DFT results

According to PBEsol, trigonal In$_2$F (indium fluoride) (P$\bar{3}$m1) has a V/N of 20 Å^3/atom.
According to PBEsol, trigonal MgCdHgS$_3$ (magnesium cadmium mercury sulfide) (P3m1) has a V/N of 24 Å^3/atom.
According to PBEsol, elpasolite Cs2NaScF6 (Fm-3m) has a V/N of 17 Å^3/atom.
At the r2SCAN level, InSc5N6 (Cm) shows a V/N of 14 Å^3/atom.
According to PBE, rhombohedral CuAlF$_4$ (copper aluminum fluoride) (R$\bar{3}$m) has a V/N of 11 Å^3/atom.
According to r2SCAN, tetragonal RbAgCuBr$_4$ (rubidium silver copper bromide) (P4$_2$/mmc) has a V/N of 35 Å^3/atom.
At the PET-OMat-S (machine-learned potential) level, orthorhombic Ti$_2$SiGeO$_8$ (Imm2) shows a V/N of 10 Å^3/atom.
According to PBE, LaPd2As2 (I4/mmm) has a V/N of 20 Å^3/atom.
At the PET-OMat-S (machine-learned potential) level, trigonal CdZn$_2$S$_3$ (cadmium zinc sulfide) (P3m1) ((0001) biaxial strain, ε = -0.8%) shows a V/N of 22 Å^3/atom.
According to PET-OMAD-S (machine-learned potential), Pt3Zn3GaSn (Amm2) has a V/N of 15 Å^3/atom.
At the PBE+rVV10L level, antifluorite Mg$_2$Ge shows a V/N of 22 Å^3/atom.
At the PET-MAD-S 1.6 (machine-learned potential) level, InScN2 (P3m1) shows a V/N of 15 Å^3/atom.
According to r2SCAN, fluorite-type CoSi$_2$ (Fm$\bar{3}$m) has a V/N of 13 Å^3/atom. Experiment gives it a volume of 12.87 Å³/atom (diffraction).
According to PBEsol, thortveitite (Sc$_2$Si$_2$O$_7$) ((001) biaxial strain, ε = -2%) has a V/N of 11 Å^3/atom. Experimentally, unstrained Sc2Si2O7 (C2/m) has a volume of 11.47 Å³/atom (diffraction).
According to LDA, L12 Ga$_3$Sc (Pm$\bar{3}$m) has a V/N of 16 Å^3/atom. Measurements on it find a volume of 17.17 Å³/atom (diffraction).
According to PBEsol, orthorhombic SnS (tin sulfide) (Pnma) ((010) biaxial strain, ε = -0.8%) has a V/N of 23 Å^3/atom. Experiment gives unstrained SnS (Pnma) a volume of 24.54 Å³/atom (diffraction).